DFT results

## AgAl2B6 (P6/mmm, hexagonal)
rSCAN results
formation energy: 0.20 eV per atom

## α-Bi2SeO5
SevenNet-l3i5+D3(BJ) (machine-learned potential) results
formation energy: -1.20 eV per atom
measured: formation enthalpy -959.49 kJ/mol (298.15 K, solution reaction calorimetry)

## Rb4HI2Cl (Cmmm, orthorhombic)
vdW-DF3-opt1 results
remark: doubtful: it includes the strain energy of another functional's geometry
formation energy: -1.42 eV per atom

## TlSeS (P2_1/c, monoclinic)
DFT (PBEsol) results
formation energy: -0.02 eV per atom

## In6Bi2SbTe2Se (Cm, monoclinic)
DFT (PBEsol) results
formation energy: -0.16 eV per atom

## MgLaAg2Zn2 (P-3m1)
HSE06 hybrid DFT results
formation energy: -0.26 eV per atom

## Ag2CdSiSe3Te (Cm, monoclinic)
TPSS results
remark: doubtful: it includes the strain energy of another functional's geometry
formation energy: -0.25 eV per atom

## Ti6PdSb (Pm-3)
DFT (PBEsol) results
formation energy: -0.42 eV per atom

## zinc germanium nitride (I-42d, tetragonal)
WC results
remark: doubtful: it includes the strain energy of another functional's geometry
formation energy: -0.28 eV per atom

## NaCaCdInBr6 (R3)
HSE06 hybrid DFT results
formation energy: -1.46 eV per atom

## orthorhombic silicon disulfide (Ibam, orthorhombic)
r2SCAN+D3(BJ) results
formation energy: -0.83 eV per atom
measured: formation enthalpy -250.6 kJ/mol (298 K)

## Sr4AsSe2I (P2/m, monoclinic)
PET-OMat-S+D3(BJ) (machine-learned potential) results
formation energy: -1.80 eV per atom

## GaAlB2Sb4 (Amm2, orthorhombic)
r2SCAN meta-GGA results
formation energy: 0.21 eV per atom

## Sr2AuGa3 (P-6m2, hexagonal)
SevenNet-0 (machine-learned potential) results
formation energy: -0.57 eV per atom

## LaPtSiN (P4/nmm, tetragonal)
DFT (PBEsol) results
formation energy: -1.30 eV per atom

## Ba2Sb (Fm-3m)
PET-OMAD-S (machine-learned potential) results
formation energy: -0.80 eV per atom

## VWPd2 (Cmmm, orthorhombic)
SevenNet-0 (machine-learned potential) results
formation energy: -0.11 eV per atom

## BeZnS2 (P-4m2, tetragonal)
DFT (PBEsol) results
formation energy: -0.93 eV per atom

## Cd5S3SeTe (R3m)
PET-OMat-S (machine-learned potential) results
formation energy: -0.58 eV per atom

## strontium orthoplumbate (Pbam, orthorhombic)
r2SCAN meta-GGA results
formation energy: -2.28 eV per atom
measured: formation enthalpy -1565 kJ/mol, or -2.317 eV/atom (powder, 298.15 K, isoperibol solution calorimetry in 6M HCl)

## Cd3Hg3S4Se2 (P3m1, trigonal)
r2SCAN+D3(BJ) results
remark: doubtful: it includes the strain energy of another functional's geometry
formation energy: -0.54 eV per atom

## PtTa2S3Se3 (P3m1, trigonal)
HSE06 hybrid DFT results
remark: doubtful: it includes the strain energy of another functional's geometry
formation energy: -0.79 eV per atom

## NbRh (P21/m)
DFT (PBEsol) results
formation energy: -0.42 eV per atom

## RbO4Cl (I-42m)
DFT (PBEsol) results
formation energy: -0.76 eV per atom
measured: RbO4Cl (Pnma): formation enthalpy -435 kJ/mol (298 K)